Simulation summary

| Crystal | Symmetry | Case | expt. | Theory | Result |
|---|---|---|---|---|---|
| Ba2CaWO6 (barium calcium tungstate) | #87 | ε_biax = -4.5% in the (110) plane | unstrained Ba2CaWO6 (I4/m): band gap 3.6 eV (powder, diffuse reflectance) | GGA-PBEsol | calculated bandgap 2.84 eV |
| Mn3Co4 | R-3m | - | - | AM05 | density of states within about 0.2 eV of the Fermi energy 1.546 states/eV per atom |